Ni2MnF6 [P42/mnm] by r2SCAN+U -> max. atomic moment 4.24 μ_B, μ_0M_s 0.00 T, energetic preference for ferromagnetism over the lowest-lying alternative ordering -26.1 meV per magnetic atom
tetragonal CoGa₂S₄ [I4̄] by HSE -> max. atomic moment 2.54 μ_B, μ_0M_s 0.00 T, energetic preference for ferromagnetism over the lowest-lying alternative ordering -4 meV per magnetic atom
monoclinic Ni₄(AsO₄)(PO₄)F₂ [P2₁/c] by r2SCAN+U (remark: the magnetic order is undecided) -> max. atomic moment 1.73 μ_B, μ_0M_s 0.13 T, energetic preference for ferromagnetism over the lowest-lying alternative ordering -7.9 meV per magnetic atom
MnGeAs2 [I-42d] by r2SCAN+rVV10 -> max. atomic moment 4.06 μ_B, μ_0M_s 0.00 T, energetic preference for ferromagnetism over the lowest-lying alternative ordering -137 meV per magnetic atom
orthorhombic FeAlN₂ [Pna2₁] by r²SCAN -> max. atomic moment 3.42 μ_B, μ_0M_s 0.00 T, energetic preference for ferromagnetism over the lowest-lying alternative ordering -492 meV per magnetic atom
tetragonal CaMnPH [P4/nmm] by r²SCAN -> max. atomic moment 3.58 μ_B, μ_0M_s 0.00 T, energetic preference for ferromagnetism over the lowest-lying alternative ordering -481 meV per magnetic atom
orthorhombic MgNiGeO₄ [Imma] by r2SCAN+U+rVV10 -> max. atomic moment 1.69 μ_B, μ_0M_s 0.00 T, energetic preference for ferromagnetism over the lowest-lying alternative ordering -8 meV per magnetic atom
trigonal MnV₅Cl₁₂ [P3̄m1] by r2SCAN+U+rVV10 -> max. atomic moment 4.47 μ_B, μ_0M_s 0.00 T, energetic preference for ferromagnetism over the lowest-lying alternative ordering -24 meV per magnetic atom
hexagonal AcBeSi [P6₃/mmc] by r²SCAN -> max. atomic moment 0.14 μ_B, μ_0M_s 0.10 T, magnitude of the spin polarization at the Fermi level 24 %
tetragonal K₄NbO₄ [P4̄2₁c] by r²SCAN (remark: the magnetic order is undecided) -> max. atomic moment 0.01 μ_B, μ_0M_s 0.02 T, magnitude of the spin polarization at the Fermi level 29 %
tetragonal MnNi₂Al₃ [P4/mmm] by r²SCAN (remark: the magnetic order is undecided) -> max. atomic moment 3.11 μ_B, μ_0M_s 0.46 T, magnitude of the spin polarization at the Fermi level 1 %, energetic preference for ferromagnetism over the lowest-lying alternative ordering 2 meV per magnetic atom
murdochite-type Mg₆MnO₈ by HSE -> max. atomic moment 2.64 μ_B, μ_0M_s 0.00 T, energetic preference for ferromagnetism over the lowest-lying alternative ordering -2 meV per magnetic atom
Fe2CoRh [P4/mmm] by r²SCAN -> max. atomic moment 3.40 μ_B, μ_0M_s 2.16 T, magnitude of the spin polarization at the Fermi level 56 %, energetic preference for ferromagnetism over the lowest-lying alternative ordering 45 meV per magnetic atom
cubic Sc₄HO₃ [Pm3̄m] by r²SCAN -> max. atomic moment 0.16 μ_B, μ_0M_s 0.16 T, magnitude of the spin polarization at the Fermi level 28 %, energetic preference for ferromagnetism over the lowest-lying alternative ordering 6 meV per magnetic atom
triclinic Bi₆RuO₁₂ [P1̄] by r²SCAN -> max. atomic moment 1.06 μ_B, μ_0M_s 0.00 T, magnitude of the spin polarization at the Fermi level 0.00 %, energetic preference for ferromagnetism over the lowest-lying alternative ordering -5 meV per magnetic atom
AlTa2O6 [P42/mnm] by r²SCAN -> max. atomic moment 0.18 μ_B, μ_0M_s 0.00 T, energetic preference for ferromagnetism over the lowest-lying alternative ordering -11 meV per magnetic atom
monoclinic Li₂CrO₃ [C2/m] by r²SCAN -> max. atomic moment 1.66 μ_B, μ_0M_s 0.00 T, energetic preference for ferromagnetism over the lowest-lying alternative ordering -3 meV per magnetic atom
rhombohedral Mn₂Al₈C₅ [R3̄m] by r²SCAN -> max. atomic moment 4.01 μ_B, μ_0M_s 0.00 T, magnitude of the spin polarization at the Fermi level 0.00 %, energetic preference for ferromagnetism over the lowest-lying alternative ordering -77 meV per magnetic atom
LuZrCo4 [F-43m] by r²SCAN -> max. atomic moment 1.35 μ_B, μ_0M_s 0.51 T, magnitude of the spin polarization at the Fermi level 25 %, energetic preference for ferromagnetism over the lowest-lying alternative ordering 40.9 meV per magnetic atom
trigonal FeRh₃Be₁₆Al₄ [P3m1] by r²SCAN (remark: the magnetic order is undecided) -> max. atomic moment 1.21 μ_B, μ_0M_s 0.00 T, magnitude of the spin polarization at the Fermi level 0.00 %, energetic preference for ferromagnetism over the lowest-lying alternative ordering -13 meV per magnetic atom
cubic CdCr₂Te₄ [Fd3̄m] by r²SCAN -> max. atomic moment 3.18 μ_B, μ_0M_s 0.35 T, energetic preference for ferromagnetism over the lowest-lying alternative ordering 18 meV per magnetic atom
cubic Nb₂O₃F₃ [I2₁3] by r²SCAN -> max. atomic moment 0.25 μ_B, μ_0M_s 0.09 T, magnitude of the spin polarization at the Fermi level 92 %, energetic preference for ferromagnetism over the lowest-lying alternative ordering 19 meV per magnetic atom
orthorhombic ZnMn₂WN₄ [Pmn2₁] by r²SCAN -> max. atomic moment 3.77 μ_B, μ_0M_s 0.00 T, energetic preference for ferromagnetism over the lowest-lying alternative ordering -194 meV per magnetic atom
hexagonal Li₄RhN₂ [P6₃/mmc] by r²SCAN -> max. atomic moment 0.73 μ_B, μ_0M_s 0.00 T, magnitude of the spin polarization at the Fermi level 0.00 %, energetic preference for ferromagnetism over the lowest-lying alternative ordering -90 meV per magnetic atom
orthorhombic TbReCo [Cmcm] by r²SCAN (remark: 4f moments left out; the magnetic order is undecided) -> max. atomic moment 1.53 μ_B, μ_0M_s 0.02 T, magnitude of the spin polarization at the Fermi level 12 %, energetic preference for ferromagnetism over the lowest-lying alternative ordering -19 meV per magnetic atom
pyrochlore Lu₂Mn₂O₇ by r2SCAN+U -> max. atomic moment 2.69 μ_B, μ_0M_s 0.59 T, energetic preference for ferromagnetism over the lowest-lying alternative ordering 5 meV per magnetic atom [lab value: saturation moment per atom 0.4727 μB (powder, 5 K, magnetization versus field)]
RbSrFe4P4 [P4/mmm] by r²SCAN -> max. atomic moment 2.46 μ_B, μ_0M_s 0.00 T, magnitude of the spin polarization at the Fermi level 0.00 %, energetic preference for ferromagnetism over the lowest-lying alternative ordering -156 meV per magnetic atom
V6GaAs [Pm-3] by r2SCAN+rVV10 (remark: the magnetic order is undecided) -> max. atomic moment 0.13 μ_B, μ_0M_s 0.12 T, magnitude of the spin polarization at the Fermi level 38 %, energetic preference for ferromagnetism over the lowest-lying alternative ordering 2 meV per magnetic atom
TiCdAl38Sb40 [R3m] by r2SCAN+rVV10 (remark: the magnetic order is undecided) -> max. atomic moment 0.72 μ_B, μ_0M_s 0.00 T, magnitude of the spin polarization at the Fermi level 44 %, energetic preference for ferromagnetism over the lowest-lying alternative ordering 1 meV per magnetic atom
rhombohedral MoBO₃ [R3̄c] by GGA-PBEsol -> max. atomic moment 1.59 μ_B, μ_0M_s 0.00 T, energetic preference for ferromagnetism over the lowest-lying alternative ordering -80 meV per magnetic atom
Fe3CoNi2 [P-3m1] by r²SCAN -> max. atomic moment 3.09 μ_B, μ_0M_s 2.14 T, magnitude of the spin polarization at the Fermi level 76 %
Mn3Sb2S6 [Cmc21] by r2SCAN+rVV10 -> max. atomic moment 4.25 μ_B, μ_0M_s 0.00 T, energetic preference for ferromagnetism over the lowest-lying alternative ordering -60 meV per magnetic atom